DFT results

Formula	Space group	System	Functional	Remark	Result	lab value
HfZr2GeO8	Pmm2	-	HSEsol	-	calculated VBM–CBM gap 2.21 eV	-
AgNi4Er	F-43m, no. 216	-	GGA-PBEsol	-	calculated density 10.51 g/cm³; average distance from each atom to its closest neighbor 2.557 Å; cell parameter a 6.857 Å; average of the 16 shortest interatomic distances from the Ag site 2.873 Å	-
MoW2S3Se3	-	2D slab, uniaxially strained in-plane by -1.2%, normal to a shortest lattice vector	GGA-PBEsol	doubtful	EA 3.57 eV	-
TaZrC2	R-3m, no. 166	-	CHGNet 0.3.0 (machine-learned potential)	-	cell volume per atom 12.1 Å^3/atom	-
SrCdPF	P4/nmm	-	PET-MAD-S 1.6 (machine-learned potential)	-	cell volume per atom 20.2 Å^3/atom	-
theta-TaN	P-6m2, no. 187	-	r²SCAN	-	D(E) averaged from about 0.2 eV below to about 0.2 eV above E_F 0.028 states/eV per atom	-
LiI	P63/mmc	-	GGA-PBE	-	cell volume per atom 27.1 Å^3/atom	LiI (Fm-3m): volume 27.00 Å³/atom (diffraction)
ZrNbN2	P4/mmm	-	GGA-PBE	-	cell volume per atom 11.4 Å^3/atom	-
c-BN	-	uniaxial strain ε = +3% along [111]	GFN1-xTB (tight binding)	-	lowest q = 0 optical phonon frequency ν_opt (minus sign if imaginary) 926.4 cm⁻¹	-
MnFeSSe	R3m, no. 160	constrained to the MgMnSSe lattice	GGA-PBE	-	D(E) averaged from about 0.2 eV below to about 0.2 eV above E_F 0.929 states/eV per atom; average v_F 2.568 10⁵ m/s; spin polarization near the Fermi level -41.85 %; max. atomic spin moment m_s 4.174 Bohr magnetons	-
SnHfO4	P21/c, no. 14	-	r²SCAN	-	energy relative to the R-3m phase -145.1 meV per atom	-
MoPtNi	Imm2	-	PET-OMat-S (machine-learned potential)	-	cell volume per atom 13.9 Å^3/atom	-
TiCoPtAl	P4mm	-	SCAN	-	cell volume per atom 13.4 Å^3/atom	-
Ga2Li2Se3Te	R3m, no. 160	constrained to the In2Ga2Se3Te lattice	optB88-vdW	-	D(E) averaged from about 0.2 eV below to about 0.2 eV above E_F 0.794 states/eV per atom	-
Pb2GeSi	R3m, no. 160	-	PET-OMat-S (machine-learned potential)	-	bulk modulus B_0 43 GPa	-
Mn4ScLuO8	C2/m, no. 12	-	r²SCAN	not the ground state	calculated VBM–CBM gap 0.00 eV	-